DFT results

PBEsol predicts that a thin (001)-oriented layer of Sn2Ag2Ba3 (thickness: approx. 8 Å, indexing: ordered cell) has a theoretical band gap of 0.00 eV.

HSE06 gives the (110) surface of GaCuPdIr (space group No. 216) (film thickness 8.4 Å) a theoretical band gap of 0.00 eV.

HSE06 predicts that a thin (001)-oriented layer of AgPd6Fe2 (thickness t ≈ 8 Å (ordered-cell indices), Co substitution at the outermost Fe sites) has a theoretical band gap of 0.00 eV.

LDA gives the (001) surface of RuRhTe4 (space group P21/c) (12.8 Å film) a theoretical band gap of 0.00 eV.

evGW0@r2SCAN predicts that PtHfCa4O8 (space group No. 10) has a theoretical band gap of 3.60 eV.

r2SCAN gives Y2Sc6AlGaN10 (space group C2) a theoretical band gap of 0.80 eV.

r2SCAN predicts that the (110) surface of GaCaI3 (space group No. 12) (film thickness 6.5 Å) has a theoretical band gap of 3.41 eV.

PBEsol gives RuIrCa (space group No. 74) a theoretical band gap of 0.00 eV.

HSE12 gives SnPb2MgSe4 (space group No. 12) a theoretical band gap of 0.88 eV.

MS-B86bl gives Ni2Pt (space group No. 63) a theoretical band gap of 0.00 eV.

HSE06 predicts that SrMgAgAl2 (space group Imm2) has a theoretical band gap of 0.00 eV.

PBEsol gives the (100) surface of AlNaI4 (space group No. 82) (film thickness 14.3 Å) a theoretical band gap of 3.73 eV.

LDA+U predicts that the (001) surface of MnKO4 (space group No. 62) (film thickness 11.1 Å) has a theoretical band gap of 2.14 eV.

r2SCAN gives the (0001) surface of RhPd2In6 (space group P-3m1) (10.8 Å film) a theoretical band gap of 0.00 eV.

r2SCAN gives the (10-10) surface of SnCdYb (space group No. 189) (film thickness 6.5 Å) a theoretical band gap of 0.00 eV. When bulk SnCdYb (P-62m) is measured, the band gap is 0 eV (a metal, no gap).

HSE12 predicts that the (10-10) surface of CmCl3 (space group P63/m) (12.7 Å film) has a theoretical band gap of 5.79 eV.